PET-OMat-S (machine-learned potential) run on IrO2 (P42/mnm), -2.25% biaxial strain in the (001) plane finished: volume = 11 Å³/atom [experiment: unstrained IrO2 (P42/mnm): volume = 10.68 Å³/atom (diffraction)]
SevenNet-l3i5 (machine-learned potential) run on Ti4CN3 (#65), (100) biaxial strain, ε = +0.5% finished: volume = 10 Å³/atom
PET-OMat-S (machine-learned potential) run on Ni2NCl (P-4m2) finished: lowest zone-center optical phonon frequency (negative if imaginary) = 118.5 1/cm
DFT-PBEsol run on WNbCN (#25), using the TaNbCN cell parameters finished: average nearest-neighbour interatomic distance = 2.210 Å, W-site bond length averaged over the 6 nearest neighbours = 2.213 Å
DFT-PBE run on YGaAl4N6 (P3m1) finished: density ρ = 4.057 g/cm3, average nearest-neighbour interatomic distance = 1.937 Å, lattice constant a = 3.233 Å, lattice parameter c = 15.85 Å, Y-site bond length averaged over the 4 nearest neighbours = 2.179 Å
DFT-PBEsol run on Y2TaNbO8 (#5), (100) biaxial strain, ε = -1.5% finished: longest O–X distance (X = first-shell neighbor) = 1.944 Å, relative change in the (100) interplanar spacing = 1.050 %
PET-OMat-S (machine-learned potential) run on AlBN2 (#156) finished: volume = 8 Å³/atom
LAK run on K2AuSbCl6 (#225) finished: CBM effective mass = 0.28 m₀
SevenNet-0 (machine-learned potential) run on NbMn2Al (Fm-3m) finished: volume = 14 Å³/atom
DFT-PBE run on FeAsCl (#31) finished: lowest zone-center optical phonon frequency (negative if imaginary) = 107.5 1/cm
PET-OMAD-S (machine-learned potential) run on Al2Se3 (#146) finished: volume = 24 Å³/atom [experiment: Al2Se3 (Cc): volume = 24.63 Å³/atom (diffraction)]
DFT-PBE run on Zr4InAlC2 (#187) finished: calculated band gap = 0.0 eV
rVV10 run on TiW2VSi4 (#25) finished: calculated band gap = 0.0 eV
PET-OMAD-S (machine-learned potential) run on Si2As3PO14 (#1), (001) biaxial strain, ε = +2% finished: volume = 11 Å³/atom
DFT-PBEsol run on InGa2Sb2As (#44) finished: density ρ = 5.581 g/cm3, average nearest-neighbour interatomic distance = 2.553 Å, lattice constant a = 4.323 Å, lattice parameter b = 12.90 Å, lattice parameter c = 6.111 Å, Ga-site bond length averaged over the 4 nearest neighbours = 2.601 Å
DFT-PBE run on CsInTi2O6 (P4/mmm) finished: CBM effective mass = 0.33 m₀
WC run on NbS2, 2D sheet finished: N(E) within ~0.2 eV of E_F = 0.843 states/eV per atom
DFT-PBEsol run on monoclinic ZrO2, (001) biaxial strain, ε = -2% (remark: doubtful) finished: m_h* (harmonic average over directions) = 3.354 m₀
DFT-PBEsol run on PbFCl-type PbFI (remark: without LO-TO splitting) finished: ω_max(Γ) = 267 1/cm
LAK run on NdAlGe (#109), (001) biaxial strain, ε = +2.4% finished: volume = 24 Å³/atom
DFT-PBEsol run on ZrWTe8 (#89), (110) biaxial strain, ε = -2% finished: lattice constant a = 6.449 Å, lattice parameter c = 6.744 Å, density ρ = 7.675 g/cm3, average nearest-neighbour interatomic distance = 2.832 Å, shortest Zr nearest-neighbour distance = 2.927 Å, longest Zr–X distance (X = first-shell neighbor) = 2.929 Å
PET-OMat-S (machine-learned potential) run on Ag3Cu3Sn2 (#6) finished: lowest zone-center optical phonon frequency (negative if imaginary) = 49.80 1/cm
DFT-PBE run on Mn3Ga (#11) finished: lattice constant a = 5.034 Å, lattice parameter b = 4.219 Å, lattice parameter c = 5.315 Å, density ρ = 7.830 g/cm3, average nearest-neighbour interatomic distance = 2.474 Å, lattice parameter β (conventional cell) = 118.2 degrees [experiment: Mn3Ga (tetragonal, I4/mmm): density = 7184 kg/m³ (300 K, from X-ray cell)]
WC run on BaHg2As2 (#139) finished: E_f = -0.6 eV atom⁻¹